| Formula | Space group | Method | Remark | Formation energy [eV per atom] | measured |
|---|---|---|---|---|---|
| HfRbBr3 | P63/mmc | DFT (r2SCAN) | - | -1.56 | - |
| BeHg2Te3 | P-3m1 | PBEsol+D3(BJ) | - | 0.01 | - |
| GaRh | P213 | optPBE-vdW | - | -0.57 | GaRh (Pm-3m): formation enthalpy -146.4 kJ/mol, or -0.7587 eV/atom (powder, high-temperature direct synthesis calorimetry) |
| ZnCaPH | P63mc | MS-B86bl | - | -0.67 | - |
| ScTiBr6 | R-3 | PET-OMat-S (machine-learned potential) | - | -1.53 | - |
| Ge2Si7C3 | Cm | DFT (r2SCAN) | - | 0.25 | - |
| Nb3ScC2P2 | P3m1 | vdW-DF3-opt1 | - | -0.96 | - |
| Bi2CdHf6 | P-62m | r²SCAN+rVV10 | - | -0.11 | - |
| Zn2CdMg3S6 | Cm | hybrid DFT (HSE06) | - | -1.20 | - |
| LiYBaS3 | P21/m | LAK | doubtful: it includes the strain energy of another functional's geometry | -2.26 | - |
| Zn2BeMgSe4 | Ama2 | MACE-MPA-0 (machine-learned potential) | - | -0.85 | - |
| ThTeF2 | Pmmn | hybrid DFT (HSE06) | doubtful: it includes the strain energy of another functional's geometry | -3.19 | - |
| PdNiCu3 | C2/c | r²SCAN+rVV10 | - | 0.00 | - |
| Pb3SeSI2 | Cm | SevenNet-0 (machine-learned potential) | - | -0.67 | - |
| SnCuNi2 | Pmmn | revTPSS | doubtful: it includes the strain energy of another functional's geometry | -0.21 | - |
| CBr2Te4 | Pna21 | r²SCAN+rVV10 | - | 0.09 | - |
| Sn2Y | I41/amd | r²SCAN+SOC | - | -0.40 | Sn2Y (Cmcm): formation enthalpy -195 kJ/mol (give or take 0.043, at room temperature, by calorimetry) |
| HfTiCN | R3m | PET-OMat-S (machine-learned potential) | - | -1.39 | - |
| Sn2CdPbSe4 | P2/m | PET-OMAD-S (machine-learned potential) | - | -0.46 | - |
| MnTi4 | I4/m | DFT (PBEsol) | - | -0.14 | - |
| MgBaS2 | Pmmn | hybrid DFT (HSE06) | - | -1.91 | - |
| Au3PS4 | P-43m | GAM | - | 0.07 | - |
| Ta2AlLuO8 | P2 | DFT (r2SCAN) | doubtful: it includes the strain energy of another functional's geometry | -3.34 | - |
| ZnHg2PbTe4 | R3m | DFT (LDA) | - | -0.11 | - |